DFT results

Formula & Symmetry & Case & Theory & Remark & Result & observed \\
\hline
LiNiO4Sb & Pmc2_1 & (010) surface plane & r2SCAN+U & - & surface energy 0.55 J/m2 & - \\
AlIn3O6 & R-3 & - & r2SCAN & - & computed band gap 2.37 eV & - \\
Al5SiZr2 & C2/m & (110) surface plane & r2SCAN & - & work function 4.36 eV & - \\
B3LuO6 & Cc & - & HSE06 & - & computed band gap 6.98 eV & - \\
B2Co2Y & I4/mmm & (001) surface plane, no spin & PBEsol & - & work function 2.06 eV & - \\
AlGaO6Te & P4_2nm & (201) surface plane & r2SCAN & - & surface energy 1.56 J/m2 & - \\
HgO3Si & R-3 & - & r2SCAN0 & - & computed least direct gap 5.95 eV; density 5.50 g/cm³; energy above competing phases 74 meV/atom & - \\
Na6WNiAs4 & I222 & - & r2SCAN+rVV10 & - & density 4.24 g/cm³; energy above competing phases 61 meV/atom; cohesive energy 3.11 eV/atom & - \\
Po3Se4 & C2/c & - & r2SCAN+rVV10, from the Fermi surface & - & mean plasma frequency 3.82 eV & - \\
ZnGa2GeN4 & Pmn21 & - & r2SCAN & - & electronic permittivity by r2SCAN 5.46 & - \\
Ba3O12Ta4 & Im-3m & - & G₀W₀@r2SCAN & - & narrowing of the bands at the Fermi level by G0W0 from r2SCAN 3 %; occupied bandwidth by G0W0 from r2SCAN 0.71 eV; quasiparticle weight Z at the Fermi level by G0W0 from r2SCAN 0.66 & - \\
GeHgRb2 & Cmcm & - & HSE06 & - & computed band gap 0.52 eV & - \\
BiLaS & P4/nmm & - & r2SCAN & - & volume 28.2 Å³/atom & - \\
Mg2SSe & R-3m & (10-17) surface plane & r2SCAN+rVV10 & may be polar & surface energy 0.97 J/m2 & - \\
S2SeSrZr & Pnma & - & r2SCANh & - & computed band gap 1.80 eV & - \\
CrFeO3 & R3c & temperature: 300, mass of: Cr, mass: 27.0 & Boltzmann equation in the hybrid HSE06, with Cr's mass set to 27 & without scattering by spins & mean lattice thermal conductivity at 300 K by the Boltzmann equation in HSE06, with one element's mass changed 19.36 W/(m K); lattice thermal conductivity in its best direction at 300 K by the Boltzmann equation in HSE06, with one element's mass changed 21.00 W/(m K); lattice thermal conductivity in its worst direction at 300 K by the Boltzmann equation in HSE06, with one element's mass changed 18.55 W/(m K); ratio of the best direction's lattice thermal conductivity to the worst's at 300 K by the Boltzmann equation in HSE06, with one element's mass changed 1.13; mean lattice thermal conductivity with one isotope of each element at 300 K by the Boltzmann equation in HSE06, with one element's mass changed 19.44 W/(m K); lattice thermal conductivity along a at 300 K by the Boltzmann equation in HSE06, with one element's mass changed 18.55 W/(m K) & - \\
AsNb2Si3 & P4mm & spin-orbit: if heavy & r2SCAN & - & resistivity at 300 K of a square wire 8 nm wide in r2SCAN, with any correction for spin-orbit coupling 40.5 μΩ cm & - \\
HfTiNb2 & F-43m & - & r2SCAN & - & volume 18.9 Å³/atom & - \\
trigonal yttrium oxide sulfide & - & temperature: 300 & HSE06 & - & lattice thermal conductivity in its best direction at 300 K by the Boltzmann equation in HSE06 16.71 W/(m K); mean lattice thermal conductivity with one isotope of each element at 300 K by the Boltzmann equation in HSE06 15.06 W/(m K); share of the heat-carrying phonons' scattering that is by four-phonon collisions at 300 K by the Boltzmann equation in HSE06 3.7 %; free path beyond which half of the heat is carried at 300 K by the Boltzmann equation in HSE06 52.9 nm; lattice thermal conductivity along a at 300 K by the Boltzmann equation in HSE06 16.71 W/(m K); lattice thermal conductivity along b at 300 K by the Boltzmann equation in HSE06 16.71 W/(m K) & - \\
CdDyGa & P-62m & - & r2SCAN & - & density 8.76 g/cm³; energy above competing phases -36 meV/atom; states at Fermi level 0.12 per eV per atom & - \\
Hf3GaN & Cmcm & spin-orbit: if heavy & the Boltzmann equation for a metal (r2SCAN, scaled by Ziman's formula, with PBEsol's spin-orbit correction) & - & phonon-limited resistivity at 77 K by Ziman's formula in r2SCAN, with any correction for spin-orbit coupling 5.23 μΩ cm & - \\
BiIrS & P213 & - & HSE06 & - & computed band gap 1.43 eV & - \\
CaTe4Y3 & Pm-3m & - & r2SCAN+rVV10 & - & volume 29.4 Å³/atom & - \\
BiFe2LaO6 & R3 & - & r2SCAN+U & - & computed least direct gap 2.56 eV & BiFe2LaO6 (orthorhombic perovskite, Pnma): band gap = 2.17 eV (ceramic, UV-Vis-NIR diffuse reflectance) \\
AlFeGe & I4mm & - & r2SCAN, for the best-conducting or the mean polarisation & above a zero of ε1 at 0.72 eV that is too damped to count & energy of the lowest plasmon for the best-conducting or the mean polarisation 19.49 eV & - \\
zincblende GeSi & - & - & HSEsol & - & computed band gap 1.00 eV & Si0.5Ge0.5 (alloy, amorphous): optical gap = 1.45 eV (film, hydrogenated a-Si,Ge:H, about 50 at.% Ge, glow discharge, Tauc plot) \\
AsSbSe3 & C2 & (100) surface plane & r2SCAN+rVV10 & - & ionization potential 5.44 eV & - \\
Nb3VO8 & P-4m2 & - & r2SCAN & - & largest atomic moment 1.62 μB; magnetisation 0.02 T; size of the spin polarisation at Fermi level 30 %; lead of parallel spins over the best other order -21 meV per magnetic atom & - \\
GeS3Zn & Cm & - & r2SCAN+D4 & - & density 3.67 g/cm³; energy above competing phases 71 meV/atom & - \\
BLu3N & R-3m & - & r2SCAN & - & density 10.54 g/cm³; energy above competing phases 99 meV/atom; cohesive energy 5.75 eV/atom; states at Fermi level 0.52 per eV per atom & - \\
Al2S2Se2V & P-3m1 & - & r2SCAN+rVV10 & - & density 3.63 g/cm³; energy above competing phases 59 meV/atom; cohesive energy 4.52 eV/atom & - \\
Ba2GaLaSe4Te & Ima2 & - & SCAN & - & volume 30.7 Å³/atom & - \\